Computed values

Compound & Symmetry & System & observed & Method & Remark & Calculated E$_{gap}$ [eV] \\
\hline
wurtzite ZnS & P63mc & - & band gap = 3.91 eV (2H, 2 K, gap at Gamma) & PBE0 & - & 3.99 \\
ordered Mg$_{0.2}$Cd$_{0.2}$Zn$_{0.6}$S & R3m & - & - & DFT (PBEsol) & - & 1.62 \\
Ba2ZrTiO6 & Fm-3m & -1.5% uniaxial strain along [111] & unstrained Ba2ZrTiO6 (alloy, Pm-3m): band gap = 3.3 eV (diffuse reflectance) & DFT (PBE) & - & 2.27 \\
RhPt & P4/mmm & -1.6% equibiaxial strain in (110) & - & PW91 & - & 0.00 \\
Ge$_2$CO$_6$ & C2 & +0.8% equibiaxial strain in (001) & - & HSE06@PBE & - & 5.66 \\
NiSbO$_3$ & P4mm & - & - & rev-vdW-DF2 & - & 0.00 \\
GeBiSbS4 & R3m & - & - & rev-vdW-DF2 & - & 0.52 \\
ordered WSe$_{1.5}$Te$_{0.5}$ & P3m1 & +2% equibiaxial strain in (0001) & - & rev-vdW-DF2 & - & 0.57 \\
4H-SiC & - & P63mc starting geometry & band gap = 3.26 eV (4H, below 5 K) & revTPSS & - & 2.09 \\
RuCuGa$_4$ & Pmmm & -0.75% equibiaxial strain in (001) & - & DFT (LDA) & - & 0.00 \\
LuGaO$_3$ & P3m1 & -3.6% (0001) biaxial strain, out-of-plane dimension fixed & - & GW (G0W0 from PBE) & doubtful: the step to a band edge, which was taken from another method's bands, may not hold here & 0.50 \\
Ti5Ga4 & P63/mcm & +3% uniaxial strain along [0001], other dimensions held & - & LDA (VWN) & - & 0.00 \\